{"formula": "ScTlS2", "sg": "P6_3/mmc, no. 194", "xc": "TPSS", "calculated smallest direct gap [eV]": 1.780}
{"formula": "Sc2Ge2O7", "sg": "Fd-3m, no. 227", "case": "+1.6% biaxial strain parallel to (111)", "xc": "DFT-PBEsol", "calculated smallest direct gap [eV]": 3.757}
{"formula": "HfSnSiGeO8", "sg": "I-4m2", "xc": "HSE06@PBE", "calculated smallest direct gap [eV]": 4.778}
{"formula": "GaAlAs2", "sg": "P-4m2", "case": "-3% biaxial strain in the (001) plane", "xc": "HSE06@PBE", "calculated smallest direct gap [eV]": 2.115}
{"formula": "La3Si2N3O4", "sg": "I-4m2, no. 119", "case": "cell parameters taken from La3Ti2N3O4", "xc": "r2SCAN+D3(BJ)", "calculated smallest direct gap [eV]": 2.258}
{"formula": "SnSiO4", "sg": "Cmmm", "xc": "DFT (LDA)", "calculated smallest direct gap [eV]": 2.489}
{"formula": "Hf2GeSiO8", "sg": "I-4, no. 82", "xc": "PBE0@PBE", "calculated smallest direct gap [eV]": 7.491}
{"formula": "wurtzite CdSe", "sg": "P63mc", "case": "on the lattice of CdS", "xc": "HSE06@PBE", "calculated smallest direct gap [eV]": 1.647, "lab value": "unstrained CdSe (α, P63mc): band gap 1.74 eV (298 K)"}
{"formula": "PI3", "sg": "R-3, no. 148", "xc": "DFT (LDA)", "calculated smallest direct gap [eV]": 2.032}
{"formula": "YLu2ScO6", "sg": "R3, no. 146", "case": "+0.5% biaxial strain parallel to (11-20)", "xc": "DFT-r2SCAN", "calculated smallest direct gap [eV]": 4.725}
{"formula": "Cd2SeTe", "sg": "P3m1", "case": "+1.5% biaxial strain in the (0001) plane", "xc": "PBE0@PBE", "calculated smallest direct gap [eV]": 1.547}
{"formula": "CaF2", "sg": "Pmc2_1, no. 26", "case": "sheared by +1.12% between the [100] and [010] axes", "xc": "GW (G₀W₀@PBE)", "calculated smallest direct gap [eV]": 10.40, "lab value": "unstrained CaF2 (Fm-3m): smallest direct gap 12.1 eV (far-UV reflectance)"}
{"formula": "CaSnO3", "sg": "R-3", "xc": "DFT-PBE", "calculated smallest direct gap [eV]": 3.463}
{"formula": "Li2TaNbO6", "sg": "R3, no. 146", "xc": "DFT-PBE", "calculated smallest direct gap [eV]": 3.605}
{"formula": "InAlO3", "sg": "R-3c, no. 167", "case": "cell parameters taken from YAlO3", "xc": "mBJ", "calculated smallest direct gap [eV]": 3.674}
{"formula": "Ga3Al3As5Sb", "sg": "P3m1, no. 156", "xc": "DFT-HSE06", "calculated smallest direct gap [eV]": 0.557}
{"formula": "Cd2SSe", "sg": "P3m1, no. 156", "case": "+1% [11-20] uniaxial strain", "xc": "PBE0@PBE", "calculated smallest direct gap [eV]": 2.309}
{"formula": "Sc2O2Te", "sg": "I4/mmm, no. 139", "case": "-2% [001] uniaxial strain", "xc": "rSCAN", "calculated smallest direct gap [eV]": 1.982}
{"formula": "MoSSe", "sg": "P-3m1, no. 164", "case": "-3% biaxial strain parallel to (0001)", "xc": "GFN1-xTB (tight binding)", "remark": "doubtful: it relaxed to a cell whose proportions differ from the given one's by over 8%", "calculated smallest direct gap [eV]": 1.613}
{"formula": "Ga2AlN3", "sg": "P3m1, no. 156", "case": "pressure: 3 GPa", "xc": "HSE06@PBE", "calculated smallest direct gap [eV]": 3.562, "lab value": "Ga2AlN3 (alloy, P63mc): band gap 4.09 eV (film, photoluminescence peak)"}
{"formula": "Na3VO4", "sg": "I-42m, no. 121", "xc": "RPBE+U", "calculated smallest direct gap [eV]": 4.417}
{"formula": "Al6P4SbAs", "sg": "Cm, no. 8", "xc": "mBJ", "calculated smallest direct gap [eV]": 1.773}
{"formula": "Sb2SeTe2", "case": "sheet, +1% biaxial strain in its plane", "xc": "DFT-PBEsol", "calculated smallest direct gap [eV]": 0.850}
{"formula": "Cs2LiInCl6", "sg": "P4/mmm", "case": "+0.8% biaxial strain in the (001) plane", "xc": "HSE06@PBE", "calculated smallest direct gap [eV]": 2.559}